1. La$_2$ScAlO$_6$ in P4/mmm, pressure: 6 GPa: GGA-PBE average volume per atom 12 A^3/atom
2. TaWSi$_4$ in C2/m, +2.4% (010) biaxial strain: GGA-PBE average volume per atom 15 A^3/atom
3. ZrSSe in P3m1: GGA-PBE (remark: doubtful: the gap is so narrow that the bands may be crossed or inverted) computed band gap 0.1 eV [experiment: ZrSSe (alloy, P-3m1): band gap 1.32 eV (optical absorption)]
4. NiCu$_2$Al in F$\bar{4}$3m, pressure: 3 GPa: WC average volume per atom 12 A^3/atom
5. LiCr3O8 in Pnnm, no spin: r²SCAN average volume per atom 11 A^3/atom
6. CsScSeTe in Fmmm: GGA-PBE effective mass of electrons 0.89 m_e
7. rock-salt tin selenide, uniaxial strain ∥ [001]: +1.5%: r²SCAN ΔE vs. the undeformed cell 2.375 meV per atom, longitudinal stress in uniaxial tension (+) or compression (−) 1.814 GPa
8. ordered MoSe$_{0.5}$S$_{1.5}$, two-dimensional crystal, uniaxial strain ε$_{xx}$ = -1.2%, x ∥ shortest lattice vector: DFT-LDA computed minimum direct band gap 1.739 eV
9. FeNiO2 in C2/m, +2% biaxial strain in the (100) plane: GGA-PBEsol computed band gap 0.0 eV
10. Ca$_5$Fe$_4$NO$_{13}$ in Pm: r²SCAN largest local magnetic moment (spin contribution) 4.000 Bohr magnetons
11. PrFe$_2$GaPb in I4mm: LAK (remark: not the ground state; 4f moments left out) D(E) averaged from about 0.2 eV below to about 0.2 eV above E$_F$ 0.551 states/eV per atom, spin polarization near E$_F$ -9.42 %, largest local magnetic moment (spin contribution) 2.824 Bohr magnetons
12. silver aluminum telluride in P$\bar{3}$m1: GGA-PBE Debye temperature from elastic wave velocities 149.8 K
13. aluminum telluride in R3, strained +1.5% in shear between [1$\bar{1}$00] and [0001]: BLYP computed minimum direct band gap 0.623 eV [experiment: unstrained Al2Te3 (wurtzite, P63mc): optical gap 2.2 eV (300 K)]
14. RbBe$_2$BO$_3$F$_2$ in R32: GGA-PBE (remark: without LO-TO splitting) highest optical phonon frequency at Γ 1265 cm-1
15. Ca$_2$CdZnSe$_4$ in P4/mmm: SevenNet-l3i5 (machine-learned potential) Voigt–Reuss–Hill shear modulus 26.55 GPa, modulus of elasticity (Hill average) 68.50 GPa, elastic constant C$_{11}$ 95.29 GPa, elastic constant C$_{12}$ 34.49 GPa, elastic constant C$_{13}$ 32.84 GPa, elastic constant C$_{33}$ 98.72 GPa
16. zinc selenide: GGA-PBE average volume per atom 24 A^3/atom [experiment: volume 22.55 Å³/atom (diffraction)]
17. V$_2$NbN$_3$ in P$\bar{6}$, +0.75% (0001) biaxial strain: GGA-PBEsol average volume per atom 10 A^3/atom
18. SbSe3 in P4/mmm, +1.8% shear strain between [001] and [100]: GGA-PBE D(E) averaged from about 0.2 eV below to about 0.2 eV above E$_F$ 0.561 states/eV per atom
19. lead scandium niobate in P4/mmm: MACE-MPA-0 (machine-learned potential) (remark: without LO-TO splitting) highest optical phonon frequency at Γ 715 cm-1
20. cubic perovskite CsCdF3 in Pm-3m, +2% uniaxial strain along [110]: GGA-PBEsol density 5.579 g/cm3, avg. NN distance r$_{NN}$ 2.416 angstrom, distance from cesium to the closest atom in its first coordination shell 3.131 angstrom, longest center-to-vertex distance in the Cs coordination polyhedron 3.225 angstrom, strain averaged over the two transverse directions -0.652 % [experiment: unstrained CsCdF3 (perovskite (cubic), Pm-3m): density 5.639 g/cm³ (298 K, X-ray)]
21. Co4SiGe3 in R3, +1% biaxial strain in the (0001) plane: GGA-PBE lattice strain Δd/d$_0$ of the (0001) planes -0.629 %
22. triclinic Li2H6SeSO10 in P1, no. 1, (010)-plane biaxial strain: +1.6%: GGA-PBEsol longest center-to-vertex distance in the Se coordination polyhedron 1.734 angstrom, lattice strain Δd/d$_0$ of the (010) planes -0.701 %
23. pyrochlore lutetium stannate: GGA-PBEsol a-axis lattice constant 10.25 angstrom, density 8.631 g/cm3, avg. NN distance r$_{NN}$ 2.096 angstrom [experiment: a = 10.3 Å (single crystal, single-crystal X-ray diffraction)]
24. CdNi$_2$Cl$_6$, two-dimensional crystal, lattice parameters set to MnNi$_2$Cl$_6$ values: GGA-PBEsol largest local magnetic moment (spin contribution) 1.446 Bohr magnetons
25. Na$_6$Cl$_5$Br in Cmmm, -0.5% (010) biaxial strain: r²SCAN computed minimum direct band gap 5.625 eV
26. 33R-silicon carbide: PET-OMat-S (machine-learned potential) average volume per atom 10 A^3/atom [experiment: SiC (P3m1): volume 10.33 Å³/atom (diffraction)]
27. ordered Ge$_{0.2}$Si$_{0.8}$C in I$\bar{4}$m2, +2.4% strain along [110], no Poisson relaxation: GFN1-xTB (tight binding) computed band gap 2.0 eV
28. Pt2Co3Ni3 in P4mm: EAM (force field) average volume per atom 12 A^3/atom
29. NbSSe in R3m: PBE+D3(BJ) density 5.720 g/cm3, avg. NN distance r$_{NN}$ 2.507 angstrom, a-axis lattice constant 3.362 angstrom, length of lattice vector c 18.14 angstrom, average Nb-site bond length (6 nearest neighbors) 2.532 angstrom
30. BaK$_3$ in Fm$\bar{3}$m: GGA-PBE D(E) averaged from about 0.2 eV below to about 0.2 eV above E$_F$ 1.191 states/eV per atom
31. PZT 50/50 in R3m, -0.8% (0001) biaxial strain: DFT-LDA m$_h$* (harmonic average over directions) 0.579 m_e, ΔE vs. the undeformed cell 1.627 meV per atom, mean in-plane stress σ$_∥$ (positive = tensile) -2.525 GPa
32. CeLaH$_4$ in R$\bar{3}$m: GGA-PBEsol average volume per atom 14 A^3/atom